First-principles data

Crystal & Symmetry & Case & Theory & Average volume per atom [Å³/atom] & experimental value \\
\hline
hexagonal ordered Cu$_5$Al$_{0.5}$In$_{0.5}$ & No. 189 & superlattice period 2 + 2 & r²SCAN & 12 & - \\
tetragonal Al$_3$Rh$_2$Ir & No. 123 & - & GGA-PBEsol & 13 & - \\
C54 TiSi2 & Fddd & - & HSE & 14 & volume 14.14 Å³/atom (diffraction) \\
tetragonal YLiMg$_2$ & No. 123 & superlattice period 3 + 3 & GGA-PBEsol & 24 & - \\
RhBiS & P213 & - & MACE-MPA-0 (machine-learned potential) & 20 & - \\
orthorhombic Pt$_2$FeMg & No. 47 & - & GGA-PBEsol & 14 & - \\
tetragonal PbPtPdYb & No. 123 & superlattice period 1 + 1 & SCAN & 19 & - \\
tetragonal GaInZrTa & No. 99 & - & r²SCAN & 19 & - \\